- In$_{2}$OTi$_{6}$ (No. 12): r²SCAN volume 16.3 Å3/atom
- Ba$_{2}$CaN$_{4}$W (No. 61): r²SCAN volume 19.4 Å3/atom; vs experiment: Ba2CaN4W (Fddd): volume = 18.27 Å³/atom (293 K, diffraction)
- IO$_{7}$Sb$_{5}$ (No. 14): r²SCAN+rVV10 volume 19.0 Å3/atom; vs experiment: volume = 19.20 Å³/atom (diffraction)
- Cs$_{2}$F$_{4}$O$_{2}$Ru (No. 12): r²SCAN volume 18.7 Å3/atom
- thallium silver beryllium fluoride Tl3AgBe2F8 (P-3m1, No. 164): r²SCAN volume 15.5 Å3/atom
- Ga$_{2}$I$_{8}$NaU (No. 10): r²SCAN+U volume 40.2 Å3/atom
- AsBa$_{6}$I$_{3}$Pt$_{2}$ (No. 12): r²SCAN+rVV10 volume 39.1 Å3/atom
- MnSe$_{3}$SnV (No. 63): r²SCAN volume 23.1 Å3/atom
- BaRh$_{2}$Si$_{9}$ (No. 15): r²SCAN volume 17.3 Å3/atom
- ordered Mg$_{2.5}$Zn$_{0.5}$In$_{4}$ (No. 82): r²SCAN volume 24.0 Å3/atom
- Sr2Cu3O4Br2 (I4/mmm): r²SCAN+U volume 18.3 Å3/atom; vs experiment: volume = 18.22 Å³/atom (diffraction)
- Cl$_{6}$CuHgNa$_{2}$ (No. 1): r²SCAN+rVV10 volume 23.7 Å3/atom